Computed values

formula & symmetry & case & theory & result & expt. \\
\hline
CaCuIn2 & Cmcm & (170) surface & r2SCAN meta-GGA & surface energy per unit area 0.78 J/m^2 & - \\
simple cubic arsenic & - & - & r2SCAN+rVV10, with independent particles & extinction coefficient k of the film at 248 nm 2.34; thin-film refractive index (n) at λ = 248 nm 0.14 & - \\
silver magnesium gallium telluride (AgMgGaTe$_{3}$) & Cm, No. 8 & temperature: 600, bands: hse06, doping: 19 & Boltzmann transport with scattering in proportion to the density of states (r2SCAN's bands fitted to HSE06's, with spin-orbit coupling) & thermoelectric power for 10¹⁹ electrons/cm³ at 600 K in the DOS scattering model -164 μV K⁻¹; Seebeck coefficient at 600 K and a hole concentration of 10¹⁹ cm⁻³ (scattering rate proportional to the DOS) 307 μV K⁻¹ & - \\
ordered WTe$_{0.5}$S$_{1.5}$ & P3m1, No. 156 & (0001) slab & r2SCAN+rVV10 & surface energy per unit area 0.21 J/m^2 & - \\
CaMnSnO4 & Pmc21 & - & r2SCAN+U & volume per atom 12.2 A^3/atom & - \\
TiMoTc$_{2}$ intermetallic & Fm$\bar{3}$m, No. 225 & - & r2SCAN, from the Fermi surface & ⟨ħω_p⟩ 4.26 eV & - \\
Rb2TiSi3O9 & P63/m & - & HSE06 hybrid DFT & calculated lowest direct bandgap 5.12 eV; bandgap calculated with spin–orbit coupling (SOC) 5.12 eV; mass density 3.57 g/cc; ΔE vs. competing phases -27 meV per atom & - \\
MgZrO3 & R3c & - & HSE06 with independent particles, at 193 nm & HSE06 birefringence at 193 nm (if below the direct band gap) 0.112; index of refraction at λ = 193 nm (HSE06, if hν is below the direct bandgap) 2.57 & - \\
indium telluride (In$_{7}$Te$_{10}$) & R32, No. 155 & - & HSE06 hybrid DFT & net magnetization 0.00 Bohr magnetons per atom & - \\
rock-salt lanthanum antimonide & - & - & the RPA on the bulk modulus (on r2SCAN's orbitals) & bulk modulus K calculated within the RPA 60 GPa & bulk modulus = 71.5 GPa \\
MnPd4Au4 & I4/mmm & - & DFT (PBEsol) & mean spin polarisation of the phonon-limited current 45 %; largest phonon-limited transport spin polarisation along any direction 53 %; absolute value of the average spin polarisation of the phonon-limited current 45 %; smallest principal value of the phonon-limited resistivity tensor at 300 K 2.57 uOhm cm & - \\
In$_{2}$GeTe & I$\bar{4}$2d, No. 122 & - & Boltzmann equation in r2SCAN & proportion of κ$_{L}$ due to wave-like phonon tunnelling at 300 K (Boltzmann equation, r2SCAN) 2.00 %; κ$_{L}$,max/κ$_{L}$,min at 300 K (r2SCAN, BTE) 1.11; lattice contribution to the thermal conductivity along the least conducting axis at 300 K, calculated by solving the BTE with the r²SCAN functional 5.15 W m⁻¹ K⁻¹; r2SCAN BTE mode-averaged phonon linewidth normalized by frequency at 300 K 1.00 %; average lattice thermal conductivity at 300 K from the Boltzmann transport equation with r2SCAN 5.51 W m⁻¹ K⁻¹ & - \\
Li2Sr3Bi3 & Cmcm & gap: HSE06, wavelength: 248, period: 100, width: 30, height: 150 & r2SCAN+rVV10, with independent particles & thin-film refractive index (n) at λ = 248 nm 1.40; extinction coefficient k of the film at 248 nm 2.21 & - \\
Cu2Ag7 & I4/mmm & - & anisotropic Eliashberg theory in r2SCAN & r2SCAN superconducting critical temperature from the anisotropic Eliashberg equations with any spin–orbit coupling (SOC) correction applied 0.0 K & - \\
As$_{3}$Se$_{2}$ & R$\bar{3}$m, No. 166 & (0001) slab & r2SCAN+rVV10 & WF 5.39 eV & - \\
β-NaFeO2-type lithium thioindate & - & temperature: 300 & HSE06 hybrid DFT & c-axis lattice thermal conductivity at 300 K from the Boltzmann transport equation with HSE06 7.51 W m⁻¹ K⁻¹ & thermal conductivity = 7.6 W/(m K) (along c, 300 K) \\
beta-GaO(OH) & Pmn21 & - & r2SCAN meta-GGA & mass density 5.41 g/cc; ΔE vs. competing phases 14 meV per atom; cohesive energy 4.42 eV per atom & GaO(OH) (orthorhombic, Pnma): density = 5.2 g/cm³ \\
CdCN2 & R-3m & - & evGW0 from r2SCAN & smallest direct gap from eigenvalue self-consistent GW0 4.36 eV & - \\
bismuth magnesium manganese oxide (Bi$_{2}$MgMnO$_{6}$) & C2/c, No. 15 & - & r2SCAN+U & lowest Γ-point optical vibrational wavenumber 64 cm-1 & - \\
NdCdAsO & P4/nmm & - & PBEsol, with HSE06's band energies & electron weighted mobility μ$_{w}$ (mobility × DOS mass^(3/2)) 30 cm2/V·s; c-axis electron mobility (tetragonal, trigonal or hexagonal) 180 cm2/V·s & - \\
double perovskite Ba$_{2}$ZnOsO$_{6}$ & - & - & r2SCAN meta-GGA & shear modulus G 62 GPa; modulus of elasticity 162 GPa & - \\
gallium vanadium oxide (Ga$_{2}$VO$_{4}$) & Imma, No. 74 & - & r2SCANh & formation energy per atom -2.24 eV per atom & - \\
CdI2-type ytterbium(II) iodide & P$\bar{3}$m1, No. 164 & - & r2SCAN meta-GGA & mass density 5.66 g/cc; ΔE vs. competing phases -124 meV per atom; cohesive energy 3.27 eV per atom & density = 5.8 g/cm³ (hexagonal) \\
Ta5Ga2Sn & Fmmm & - & r2SCAN meta-GGA & mass density 13.91 g/cc; ΔE vs. competing phases 16 meV per atom; cohesive energy 6.33 eV per atom; total DOS at the Fermi energy 0.61 per eV per atom & - \\
hafnium zirconium oxide (HfZrO) & P2$_{1}$/c, No. 14 & - & r2SCAN meta-GGA & volume per atom 15.6 A^3/atom & - \\
Cd4ZnS5 & R3m & (11-20) surface & r2SCAN meta-GGA & surface energy per unit area 0.43 J/m^2 & - \\
scandium indium sulfide (ScInS$_{3}$) & Cmc2$_{1}$, No. 36 & - & AMSET without the carriers' screening of phonons (r2SCAN's bands fitted to HSE06's, with spin-orbit coupling) & ratio of POP to total scattering rate for electrons in the pristine crystal at T = 900 K 96 %; ratio of the maximum n-type power factor along the best axis to the worst-axis power factor at the same carrier concentration (AMSET, 900 K) 22.5; maximum n-type power factor along the best axis at 900 K (AMSET) 16.8 μW/(cm K²); electrical conductivity at an electron concentration of 10¹⁹ cm⁻³ and 900 K (AMSET) 5 S/cm; μ$_{n}$ from AMSET at 900 K and 10¹⁹ electrons/cm³ 3 cm2/V·s & - \\
CaLa$_{3}$Ir$_{8}$ intermetallic & R3m, No. 160 & - & r2SCAN meta-GGA & phonon-limited resistivity at 300 K along the most conductive direction (r2SCAN) 129.54 uOhm cm; maximum-to-minimum directional resistivity ratio from the r²SCAN functional 1.25; electrical resistivity due to phonon scattering at 77 K, calculated with Ziman's formula and the r2SCAN functional 29.72 uOhm cm; r2SCAN phonon-limited TCR at 300 K 0.343 % per K; electron transport lifetime τ$_{tr}$ at 300 K (Drude model, r2SCAN) 5.1 fs; plasma energy ħω_p (r2SCAN) 2.63 eV & - \\
PtGeS & Pca2$_{1}$, No. 29 & - & r2SCAN+rVV10 & mass density 9.79 g/cc; ΔE vs. competing phases -232 meV per atom; cohesive energy 5.11 eV per atom & - \\
Tl3MnO4 & P63 & - & HSE06 hybrid DFT & calculated bandgap energy 2.69 eV & - \\
GeAs$_{4}$O$_{12}$ & Pbcn, No. 60 & - & r2SCAN meta-GGA & formation energy per atom -1.28 eV per atom & - \\
indium telluride (InTe$_{5}$) & Cm, No. 8 & (10$\bar{1}$) slab & r2SCAN+rVV10 & surface energy per unit area 0.36 J/m^2 & - \\